Crystal & Symmetry & System & experiment & Theory & Remark & Result \\
\hline
cubic GaCo$_{10}$B$_3$ & Fm$\bar{3}$m, No. 225 & dilute Sb impurity & - & DFT (r2SCAN) & - & solution energy of Sb relative to its pure element 0.22 eV; solution energy of Sb referenced to its chemical potential at saturation 0.41 eV; lattice volume change per dissolved antimony atom 4.2 Å³ \\
rhombohedral InY$_3$O$_6$ & R$\bar{3}$, No. 148 & interstitial Co atom & - & r²SCAN, against HSE06's band edges & - & E$_C$ − E$_D$ 1.08 eV; acceptor ionisation energy (E$_A$ − E$_V$) 4.31 eV; ionization energy of the deepest defect level, measured from the nearer band edge 2.59 eV \\
TmCuPb & P63mc & - & - & DFT-PBEsol & 4f moments left out & net spin moment 0.00 Bohr magnetons per atom \\
triclinic VIrSb$_4$C$_6$O$_6$F$_{26}$ & P1, No. 1 & - & - & r²SCAN+rVV10 & - & bulk elastic modulus 12 GPa \\
In4AsP3 & P-43m & interstitial Al & - & the study of a defect (r²SCAN+rVV10, against HSE06's band edges) & - & defect formation energy at mid-gap under the most favorable growth conditions 2.41 eV; midgap interstitial formation energy E$_{form}$ relative to the elemental phase 1.65 eV \\
orthorhombic Cu$_2$CaO$_3$ & Pmmn, No. 59 & - & - & DFT (r2SCAN) & - & G 31 GPa; elastic modulus 82 GPa \\
rhombohedral IrSc$_6$O$_{12}$ & R$\bar{3}$, No. 148 & (0001) surface & - & r²SCAN+rVV10 & - & electron affinity at the semilocal level 5.57 eV; semilocal ionization energy 6.51 eV \\
orthorhombic SnK$_2$Se$_3$ & Cmce, No. 64 & - & - & r²SCAN+rVV10 & - & bulk elastic modulus 23 GPa \\
monoclinic MoZrO$_4$ & P2/c, No. 13 & - & - & DFT (r2SCAN) & - & bulk elastic modulus 209 GPa \\
cubic RbAlO$_2$ (rubidium aluminate) & Fd$\bar{3}$m, No. 227 & - & volume 15.47 Å³/atom (diffraction) & DFT (r2SCAN) & - & mean atomic volume 16.1 Å^3/atom \\
cubic Os$_2$HfSc & Fm$\bar{3}$m, No. 225 & (331) surface & - & DFT (r2SCAN) & - & γ$_{surf}$ 2.81 J m-2 \\
tetragonal VScGe & I4/mmm, No. 139 & (001) surface & - & RPBE & on (001), next to Sc & E$_{ads}$(dissociated H$_2$, adjacent fragments, RPBE) 0.04 eV \\
rhombohedral Mo$_2$PbTl$_2$O$_8$ & R$\bar{3}$m, No. 166 & (0001) surface & - & band alignment (HSE06, as a correction to r²SCAN+rVV10) & the crystal distorts in a learned potential & HSE06 min(CBO, VBO) vs. GaAs 0.73 eV; hole barrier height Φ$_h$ from GaAs (HSE06, most stable facet) 0.73 eV; electron injection barrier from GaAs at the most stable face (HSE06) 2.00 eV \\
monoclinic ZrTiO$_4$ (zirconium titanate) & P2/c, No. 13 & (010) surface & - & DFT (r2SCAN) & - & IP 8.28 eV \\
orthorhombic Al$_2$Fe$_3$La & Cmmm, No. 65 & (010) surface & - & DFT (r2SCAN) & - & γ$_{surf}$ 1.59 J m-2 \\
orthorhombic CuV$_{12}$Ge$_3$ & Pmmm, No. 47 & - & - & DFT (r2SCAN) & - & G 82 GPa; elastic modulus 209 GPa \\
tetragonal SnHgMgSe$_4$ & I$\bar{4}$, No. 82 & - & - & r²SCAN+rVV10 & no self-trapped carrier was found & self-trapping energy for holes 0.00 eV \\
Be3As2 & Ia-3 & no spin & - & r²SCAN+rVV10 & - & crystallographic density D$_x$ 3.96 g/cc; cohesive energy 3.70 eV atom⁻¹ \\
orthorhombic Nb$_3$C & Pmmn, No. 59 & - & - & the RPA on formation and cohesion (on r²SCAN's orbitals) & - & formation energy from exact exchange plus RPA correlation (EXX+RPA) -0.37 eV atom⁻¹; cohesive energy in the random-phase approximation 7.36 eV atom⁻¹ \\
triclinic PtSi$_3$P$_2$ & P1, No. 1 & - & - & DFT (r2SCAN) & - & mean atomic volume 17.1 Å^3/atom \\
Rh & Fm-3m & - & - & DFT (r2SCAN) & - & E$_f$ 0.00 eV atom⁻¹ \\
tetragonal FeTbSi & P4/nmm, No. 129 & (001) surface & - & DFT (r2SCAN) & - & hydrogen adsorption energy calculated with the r²SCAN functional -0.15 eV \\
rhombohedral Fe$_{15}$Mn$_2$Sm$_2$ & R$\bar{3}$m, No. 166 & - & - & DFT (r2SCAN) & - & E$_f$ 0.06 eV atom⁻¹ \\
monoclinic VSi$_2$O$_6$ & C2/c, No. 15 & (110) surface, on: anion, u: V 3 & - & r²SCAN+U with 3 eV on V & - & adsorption energy of atomic hydrogen on a surface anion -1.00 eV \\